Computed values

RPA@r²SCAN run on CaB2Te4 in I4/m finished: formation energy per atom = -0.3 eV/atom
SevenNet-l3i5 (machine-learned potential) run on Cr3Nb7 in C2/m (remark: doubtful: it relaxed to a cell whose proportions differ from the given one's by over 8%; without LO-TO splitting) finished: highest optical phonon frequency at Γ = 319 cm^-1
PET-OMat-S (machine-learned potential) run on BaSrCdLaTe4 in P2/m finished: arithmetic mean of the Voigt and Reuss shear moduli = 14.44 GPa, E_VRH = 37.58 GPa, νH = 0.301, polycrystalline longitudinal sound velocity = 3.027 km s⁻¹, isotropic aggregate VS = 1.615 km s⁻¹, Debye temperature from elastic wave velocities = 161.2 K
r2SCAN meta-GGA run on tetraindium tritelluride in Pnnm, -4.5% equibiaxial strain in (100), other strain components zero finished: mean nearest-neighbour (NN) spacing = 2.855 angstrom, minimum first-shell coordination distance d_min of In = 2.752 angstrom, largest In–ligand distance in the first coordination shell = 3.366 angstrom
HSE06 hybrid DFT run on ZrAu2 in Cmmm finished: theoretical band-gap energy = 0.0 eV
GLLB-SC run on AlB2N3 in Cm finished: theoretical band-gap energy = 4.4 eV
DFT (PBEsol) run on BaBiF6 in R-3m, under 2 GPa finished: N(E) within ~0.2 eV of EF = 0.415 states/eV per atom
r2SCAN meta-GGA run on ordered PbGe0.75Sn0.25 in Cmm2 finished: crystallographic density Dx = 7.228 g cm⁻³, mean nearest-neighbour (NN) spacing = 2.673 angstrom, a-axis lattice constant = 8.716 angstrom, b lattice parameter = 9.175 angstrom, lattice parameter c = 6.696 angstrom, average nearest-neighbor distance at the 4-coordinate Pb site = 2.893 angstrom
revPBE0 run on InS in P-3m1 finished: theoretical band-gap energy = 2.4 eV [expt.: InS (Pnnm): band gap = 1.9 eV (single crystal, 300 K, optical measurements)]
r²SCAN+D3(BJ) run on Ta3AsS6 in P21/m finished: theoretical band-gap energy = 0.0 eV
HSE06 hybrid DFT run on HgCd3Se2Te2 in R3m, -3% equibiaxial strain in (10-10) finished: theoretical band-gap energy = 0.6 eV
optPBE-vdW run on Na2ScTiSe4 in P2/m finished: formation energy per atom = -1.4 eV/atom